Computed values

PBE run on CaCo4O8 [R-3m, rhombohedral] (remark: doubtful: the average over energy may be far from the value at the Fermi level itself, and can even change the other way) finished: spin polarization near EF = -63.21 %
HSE06@PBE run on GaAl2N3 [Cm], Cm order with 50% unlike pairs finished: calculated minimum vertical band gap = 4.500 eV; vs observed: GaAl2N3 (alloy, P63mc): band gap 4.87 eV (film, optical transmittance and reflectance)
PBEsol run on Ti4AlN3 MAX phase, uniaxial strain ∥ [0001]: +3% finished: mean lateral strain ε_lat = -0.530 %
MACE-MPA-0 (machine-learned potential) run on Sn2TiSiO8 [Cmm2, orthorhombic] finished: mean atomic volume = 11 Å³/atom
PBE run on Sr2Zr2P3Cl3 [Amm2, orthorhombic] finished: mean atomic volume = 25 Å³/atom
PBE run on tetragonal barium titanium oxide [P4mm, tetragonal], +2.4% isotropic strain within the (100) plane (remark: doubtful: it includes the strain energy of another functional's geometry) finished: E(ε) − E(0) = -4.680 meV/atom
PBEsol run on TaSb2BiO10 [Amm2, orthorhombic] finished: hole effective mass (harmonic mean over directions) = 3.023 mₑ
PBEsol run on MnAu4 [I4/m, tetragonal] finished: magnetization M = 0.8 μ_B/atom; vs observed: saturation moment per atom 0.83 μB (Ni4Mo type, 0 K, ordered state)
r2SCAN run on SnGeS2Se2, sheet (remark: doubtful) finished: E_vac − E_VBM = 6.5 eV
PBEsol run on RbH2PO3Te [Cm, monoclinic], using the KH2PO3Te cell parameters finished: static k value = 6
rigid-ion Morse (force field) run on MgNiFe4O8 [R3m], -1.6% biaxial strain in the (0001) plane (remark: not the ground state) finished: E(ε) − E(0) = 5.598 meV/atom, mean biaxial stress (tension positive) = -5.639 GPa
PBE run on Hg2Ca2AsSb [P4mm, tetragonal] finished: formation energy per atom = -0.5 eV per atom
PBE run on Ag2Cu3InSn2 [Pm, monoclinic] finished: D(E) averaged from about 0.2 eV below to about 0.2 eV above EF = 0.357 states/eV per atom
PBEsol run on ScCu2AlO4 [C2/m], +0.5% biaxial strain in the (001) plane finished: calculated minimum vertical band gap = 2.020 eV
MACE-MPA-0 (machine-learned potential) run on CdSTe4 [Pmn21, orthorhombic] finished: mean atomic volume = 33 Å³/atom
CHGNet 0.3.0+D3(BJ) (machine-learned potential) run on In3AlAs4 [R3m, rhombohedral], +0.75% isotropic strain within the (0001) plane finished: mean atomic volume = 27 Å³/atom
PBE run on Ge3Si [Cm, monoclinic], [001], [010] shear strain component = +6.75% finished: E(ε) − E(0) = 19.64 meV/atom, τ_shear = 4.063 GPa
PBE+D3(BJ) run on VAsCl [Amm2, orthorhombic], -1.5% isotropic strain within the (100) plane finished: lattice parameter a = 13.35 Å, b-axis length = 3.072 Å, lattice constant c = 5.058 Å, mass per unit volume = 5.168 g/cc, mean nearest-neighbor separation = 2.462 Å, shortest As–X distance (X in the first shell) = 2.566 Å
WC run on Al8P3As5 [Cm, monoclinic], 46% unlike-species pairs, Cm ordering finished: hole effective mass (harmonic mean over directions) = 0.260 mₑ
LDA run on δ-tantalum mononitride [Fm-3m, cubic] finished: mean atomic volume = 10 Å³/atom; vs observed: TaN (P6/mmm): volume 11.28 Å³/atom (diffraction)
PBE run on AlTaO4 [Cmc21] (remark: doubtful) finished: effective mass of electrons = 2.09 mₑ
PBEsol run on HfZr2TiO8 [P2, monoclinic], at 3 GPa finished: mean atomic volume = 13 Å³/atom
PBEsol run on LiHNb2O6 [R3], at 6 GPa (remark: doubtful) finished: effective mass of electrons = 1.48 mₑ
EAM (force field) run on B2 nickel monoaluminide, uniaxial strain ∥ [110]: -1% finished: mean atomic volume = 11 Å³/atom; vs observed: unstrained NiAl (Pm-3m): volume 11.96 Å³/atom (diffraction)